First-principles data

In3Ga2P2As3 (space group Cm) was studied in B1WC, where its theoretical E_g equals 1.01 eV.
Within rev-vdW-DF2, trigonal Ac2SiI2 (space group P-3m1, No. 164) (biaxial ε_∥ = -1%, (0001) plane) (remark: doubtful: the gap is so narrow that the bands may be inverted) is found to have a directional harmonic mean hole mass ⟨1/m_h*⟩⁻¹ of 0.357 m0.
monoclinic C6F4Cl2 (space group P2_1/c, No. 14) was studied in PET-MAD-S 1.6+D3(BJ) (machine-learned potential), where its ΔH_f equals -0.70 eV per atom.
NaNbWO6 (space group P-421m) was studied in DFT (PBEsol), where its directional harmonic mean hole mass ⟨1/m_h*⟩⁻¹ equals 3.611 m0 and its median optical transition energy equals 5.394 eV.
rhombohedral RuCl2F6 (space group R-3, No. 148) was studied in rev-vdW-DF2, where its atomic volume equals 16.6 Å^3/atom.
tetragonal Bi4Au4Ba (space group I4/m, No. 87) was studied in hybrid DFT (HSE06) (remark: doubtful), where its electronic DOS in a window of about ±0.2 eV centered on the Fermi energy equals 0.325 states/eV per atom.
trigonal Al2Ga2NP3 (space group P3m1, No. 156) (+1.5% strain applied along the [0001] axis) was studied in GFN1-xTB (tight binding), where its atomic volume equals 19.9 Å^3/atom.
cubic ReV (space group Pm-3m, No. 221) was studied in revTPSS, where its ΔH_f equals -0.37 eV per atom.
Within SCAN+rVV10, Ca4Sn2S3O5 (space group Pm) (+1% biaxial strain in the (001) plane, other dimensions held) is found to have a theoretical E_g of 1.14 eV.
Within revTPSS, PbBi2Te2Se2 (space group P2/m) (-1.5% uniaxial strain along [100]) is found to have an average electron effective mass of 0.25 m0.
tetragonal SnHg2S2Te (space group I4/mmm, No. 139) (under an applied pressure of 1.5 GPa) was studied in EV93, where its electronic DOS in a window of about ±0.2 eV centered on the Fermi energy equals 0.261 states/eV per atom.
Zn2SnSiO6 (space group R3) was studied in DFT (PBEsol), where its bulk modulus equals 217 GPa.
Within rev-vdW-DF2, trigonal Zn2PbSrO2S2 (space group P3m1, No. 156) (+2.4% strain applied along the [11-20] axis) is found to have an atomic volume of 19.5 Å^3/atom.
Within SevenNet-0 (machine-learned potential), double perovskite NbLa2LiO6 (biaxial ε_∥ = -1.2%, (001) plane) is found to have an atomic volume of 13.2 Å^3/atom.
Within PET-OMat-S (machine-learned potential), monoclinic Mn2CaK2Te4 (space group Cm, No. 8) (remark: without LO-TO splitting) is found to have a highest phonon wavenumber at q = 0 (without LO–TO splitting) of 211 1/cm.
Within MS-PBEl, orthorhombic Ag3BrI2 (space group Imm2, No. 44) is found to have a directional harmonic mean hole mass ⟨1/m_h*⟩⁻¹ of 0.540 m0.
Within PET-MAD-S 1.6 (machine-learned potential), rhombohedral Zr3TiC3 (space group R3m, No. 160) is found to have a ΔH_f of -0.88 eV per atom.
monoclinic VZrHfN2 (space group Cm, No. 8) was studied in MACE-MPA-0 (machine-learned potential), where its ΔH_f equals -1.36 eV per atom.
Within PET-MAD-S 1.6 (machine-learned potential), monoclinic Cu3AsSe4 (space group Pc, No. 7) is found to have an isotropic shear modulus μ (Hill approximation) of 13.74 GPa, a Young's modulus E in the Hill approximation of 37.22 GPa, a highest Gamma-point phonon wavenumber of the calculated cell of 226.5 1/cm, an energy relative to the I-42m ordering of 51.31 meV per atom, a polycrystalline Poisson's ratio ν (Hill average) of 0.355 and a polycrystalline longitudinal sound velocity of 3.288 km/s. Experimentally, Cu3AsSe4 (I-42m) has a shear modulus of 25.2 GPa (298 K, ultrasound), a Young's modulus of 70 GPa (298 K) and a longitudinal speed of sound of 3.5 km/s (298 K, ultrasound).
Zr2Ti2CrN5 (space group Cm) (spins up-up-down) was studied in r2SCAN-L (remark: doubtful: it includes the strain energy of another functional's geometry), where its total energy with respect to the solution started from parallel spins equals 69.26 meV per Cr atom.
Within DFT (r2SCAN), tetragonal ordered Sn0.25Ge0.75 (space group P-4m2, No. 115) is found to have an electronic DOS in a window of about ±0.2 eV centered on the Fermi energy of 0.032 states/eV per atom.
Within SevenNet-0 (machine-learned potential), tetragonal Ga2In4PdLa (space group P4/mmm, No. 123) (remark: without LO-TO splitting) is found to have a highest phonon wavenumber at q = 0 (without LO–TO splitting) of 242 1/cm.
Within HSE06+D3(BJ), monoclinic PdPt5S12 (space group C2/m, No. 12) (+1.6% strain along [100], no Poisson relaxation) is found to have a theoretical minimum direct energy gap of 1.353 eV and a directional harmonic mean hole mass ⟨1/m_h*⟩⁻¹ of 1.295 m0.
Within hybrid DFT (HSE06), hexagonal tin(II) telluride (space group P6_3/mmc, No. 194) (initial structure: wurtzite) (remark: doubtful: it includes the strain energy of another functional's geometry) is found to have an energy relative to the NiAs-type phase of 79.95 meV per atom.
rhombohedral Al7PAs6 (space group R3m, No. 160) was studied in DFT (LDA), where its directional harmonic mean hole mass ⟨1/m_h*⟩⁻¹ equals 0.255 m0.
monoclinic C3H9ClSi (space group P2_1/m, No. 11) (under an applied pressure of 1 GPa) was studied in DD-RSH-CAM, where its theoretical E_g equals 9.80 eV.
hexagonal SnTi2P (space group P6_3/mmc, No. 194) was studied in r2SCAN-L, where its ΔH_f equals -0.79 eV per atom.
Within HSE06+D3, C7H6ClNO2 (space group P-1) (at 4.5 GPa) is found to have a theoretical E_g of 4.36 eV.
CaRuFeGe2 (space group I-4m2) was studied in DFT (r2SCAN) (remark: doubtful), where its ΔH_f equals -0.44 eV per atom.
rhombohedral vanadium(III) chloride (space group R-3, No. 148) was studied in rev-vdW-DF2, where its atomic volume equals 21.8 Å^3/atom. In the lab, it shows a volume of 22.62 Å³/atom (diffraction).
Within hybrid DFT (HSE06), tetragonal AgBaPO4 (space group I-4, No. 82) is found to have a ΔH_f of -2.30 eV per atom.
Within HSE06+D3(BJ), monoclinic W2NbS3Te3 (space group Cm, No. 8) is found to have an electronic DOS in a window of about ±0.2 eV centered on the Fermi energy of 0.283 states/eV per atom.